Computed values

## Cs3AgAuI5 [Pnma]
r2SCAN+rVV10 results
volume: 43.7 Å³ per atom

## HfSb [P63/mmc]
r2SCAN+rVV10 results
volume: 24.5 Å³ per atom

## silver tricyanomethanide (AgC$_{4}$N$_{3}$) [Ima2, orthorhombic]
r²SCAN results
volume: 16.0 Å³ per atom

## LiAuTe [P63mc]
r2SCAN+rVV10 results
volume: 21.9 Å³ per atom

## BrInPo [Pmmn, orthorhombic]
r²SCAN results
volume: 35.1 Å³ per atom

## zinc cyanamide (ZnCN$_{2}$) [I-42d, tetragonal]
HSE results
volume: 13.4 Å³ per atom
lab value: volume = 13.16 Å³/atom (293 K, diffraction)

## HSe$_{4}$Ta$_{2}$ [R3m, rhombohedral]
r²SCAN results
volume: 20.3 Å³ per atom

## strontium rhodium phosphide (SrRhP) [P6$_{3}$/mmc, hexagonal]
r²SCAN results
volume: 21.5 Å³ per atom

## intermetallic ThIrCu [P-6m2, hexagonal]
r2SCAN+rVV10 results
volume: 20.0 Å³ per atom

## Ba$_{3}$S$_{4}$Te$_{3}$Zr$_{2}$ [I4/mmm, tetragonal]
r2SCAN+rVV10 results
volume: 30.2 Å³ per atom

## CsNi2As2 [I4/mmm]
r2SCAN+rVV10 results
volume: 22.3 Å³ per atom

## half-Heusler YNiBi [F-43m]
r²SCAN results
volume: 22.4 Å³ per atom

## platinum antimonide (Pt$_{3}$Sb$_{2}$) [Ibam, orthorhombic]
r²SCAN results
volume: 19.3 Å³ per atom

## BaGeTeS [Pmn21]
r²SCAN results
volume: 30.4 Å³ per atom

## intermetallic Ti$_{3}$ZnAl [Cmmm, orthorhombic]
r²SCAN results
volume: 16.1 Å³ per atom

## potassium sodium copper fluoride (KNaCu$_{2}$F$_{6}$) [P2/m, monoclinic]
r²SCAN results
volume: 12.8 Å³ per atom

## GeTeTi [P4/nmm, tetragonal]
r2SCAN+rVV10 results
volume: 21.0 Å³ per atom

## calcium titanium tantalum nitride (Ca$_{2}$TiTaN$_{4}$) [R-3m, rhombohedral]
r²SCAN results
volume: 11.8 Å³ per atom

## strontium indium nitride (Sr$_{4}$In$_{2}$N) [I4$_{1}$/amd, tetragonal]
r2SCAN+rVV10 results
volume: 29.6 Å³ per atom

## Ruddlesden-Popper Al$_{2}$Gd$_{2}$O$_{7}$Sr
r²SCAN results
volume: 11.3 Å³ per atom

## cesium niobium molybdenum oxide (CsNbMoO$_{6}$) [Imma, orthorhombic]
HSE results
volume: 15.4 Å³ per atom

## Ge$_{2}$PbSSe$_{2}$ [Cc, monoclinic]
r2SCAN+rVV10 results
volume: 24.8 Å³ per atom

## AsSY [P4/nmm, tetragonal]
r²SCAN results
volume: 20.7 Å³ per atom

## B1 hafnium carbide
r2SCAN+rVV10 results
volume: 12.4 Å³ per atom